Computed values

With PBEsol, we obtain for triclinic Zr3CuAu2Ga3Sn3 in P-1 ((010)-plane biaxial strain: -2%) (remark: without LO-TO splitting) a highest zone-center phonon of 234 cm-1. Calculations on tetragonal NaLiBaSnO4 in I-4 with PBEsol yield an electron effective mass of 0.41 m_e. Calculations on orthorhombic cadmium diphosphide with r2SCAN+D3(BJ) yield a theoretical band gap of 1.6 eV. Measurements on CdP2 (P43212) find a band gap of 2.06 eV (single crystal, 300 K). With PET-OMAD-S+D3(BJ) (machine-learned potential), we obtain for HgCd4SeTe4 in R3m a bulk modulus of 47 GPa. With PBEsol, we obtain for rhombohedral CaPdAlGe in R3m a resistivity at 300 K of 38 μΩ cm. With rev-vdW-DF2, we obtain for gallium(III) antimonide (GaSb) (applied [001]–[110] shear of +3.6%) an energy relative to the unstrained cell of 4.163 meV/atom and a shear stress of 1.207 GPa. With r²SCAN, we obtain for rhombohedral MgLa2SiO6 in R-3 a theoretical band gap of 4.5 eV. With HSE06, we obtain for Ba2HfZrO6 in Fm-3m (at 5 GPa) a volume of 14 Å³/atom. With PET-OMat-S (machine-learned potential), we obtain for rhombohedral Ge3N2 in R-3m a volume of 13 Å³/atom. Calculations on cubic Cs2SrMnBr6 in Fm-3m with PBEsol yield a formation energy of -1.7 eV/atom. Calculations on trigonal Co2Zn2Ge in P-3m1 (uniaxial strain ∥ [11-20]: -2.4%, transverse dimensions constant) with HSE06 yield a theoretical band gap of 0.0 eV. With vdW-DF3-opt2, we obtain for WC-type niobium(III) nitride (-3% axial strain in the [11-20] direction) a density of states within about 0.2 eV of the Fermi level of 0.102 states/eV per atom, an energy relative to the unstrained cell of 16.88 meV/atom and a uniaxial stress, positive in tension of -16.98 GPa. With PBEsol, we obtain for hexagonal CaCuAs in P6_3/mmc an elastic constant C44 of 39.28 GPa, a Poisson's ratio (Hill average) of 0.224, a longitudinal speed of sound in a polycrystal of 5.133 km/s, a transverse speed of sound in a polycrystal of 3.062 km/s and an elastic Debye temperature of 375.6 K. Calculations on tetragonal Fr2PI4Br in I4mm with PET-MAD-S 1.6 (machine-learned potential) yield an elastic Debye temperature of 100.5 K. Calculations on Mg2LaAg in F-43m with SevenNet-l3i5 (machine-learned potential) yield a lowest optical phonon at the zone centre (negative if imaginary) of 71.03 cm⁻¹. Calculations on trigonal VWCN in P3m1 (+1.6% axial strain in the [11-20] direction) with vdW-DF-cx yield a theoretical band gap of 0.0 eV. Calculations on SrCaY2Au4Zn4 in C2/m (+2.4% biaxial strain in the (001) plane) with HISS (remark: doubtful: the average over energy may be far from the value at the Fermi level itself, and can even change the other way) yield a density of states within about 0.4 eV of the Fermi level of 0.501 states/eV per atom. With r2SCAN+rVV10, we obtain for rhombohedral manganese(II) metasilicate (MnSiO3) in R-3 ((0001)-plane biaxial strain: +0.8%) a largest spin moment on one atom of 4.495 μB. Calculations on tetragonal ZnSnBi2 in I-42d (+1.5% axial strain in the [001] direction) with r²SCAN yield a lattice constant a of 6.470 Å, a lattice constant c of 13.32 Å, a density of 7.171 g/cm³, a mean distance to the nearest neighbour of 2.782 Å, a shortest distance from Zn to its first shell of neighbours of 2.730 Å and a longest distance from Zn to its first shell of neighbours of 2.730 Å. Calculations on GaAl3SbAs3 in R3m (-2.4% uniaxial strain along [1-100]) with r²SCAN yield a lowest optical phonon at the zone centre (negative if imaginary) of 46.61 cm⁻¹. With PBEsol, we obtain for cubic RhCd in P2_13 a density of states within about 0.2 eV of the Fermi level of 0.965 states/eV per atom. Calculations on rhombohedral Mg2Pb2SnS5 in R3m (-1.2% axial strain in the [0001] direction) with r²SCAN yield a mean transverse strain of 0.394 %. With MGGAC, we obtain for tetragonal MgNb2Ni3 in P4/mmm ((001)-plane biaxial strain: +1.6%) a density of states within about 0.2 eV of the Fermi level of 0.768 states/eV per atom. Calculations on trigonal MgZnO2 in P3m1 (+2% biaxial strain parallel to (0001), zero out-of-plane strain) with rigid-ion Morse (force field) yield an energy relative to the unstrained cell of 8.835 meV/atom and a mean in-plane stress, positive in tension of 5.705 GPa. With HSE06, we obtain for InGaAl2Sb4 in Amm2 (remark: doubtful: it includes the strain energy of another functional's geometry) a formation energy of -0.2 eV/atom. Calculations on orthorhombic Li3VS2Se2 in Cmm2 with LDA yield a mean electronic relative permittivity of 3.483 and a long-wavelength refractive index (mean over directions) of 1.866. Calculations on hexagonal bismuth selenide chloride (BiSeCl) in P6_3mc with r2SCAN+D3(BJ) yield a lattice constant a of 4.100 Å, a lattice constant c of 12.28 Å, a density of 6.009 g/cm³, a mean distance to the nearest neighbour of 2.866 Å and a mean distance from Bi to its 6 nearest neighbours of 2.883 Å. With OFR2, we obtain for rhombohedral LaYSnSe in R3m a theoretical band gap of 0.0 eV. Calculations on rhombohedral Hf3Si3N8 in R-3m with HISS+SOC yield a bulk modulus of 269 GPa. Calculations on trigonal Al2PAs in P3m1 (-1.5% axial strain in the [0001] direction) with r²SCAN yield a volume of 21 Å³/atom. With SOGGA, we obtain for trigonal LiYS2 in P-3m1 a lowest optical phonon at the zone centre (negative if imaginary) of 127.2 cm⁻¹, a mean electronic relative permittivity of 6.425, a long-wavelength refractive index (mean over directions) of 2.535 and a birefringence (extraordinary less ordinary index) of -0.258. Calculations on trigonal Ga4Te3Se in P3m1 with r2SCAN+D3(BJ) yield a lowest optical phonon at the zone centre (negative if imaginary) of 16.78 cm⁻¹.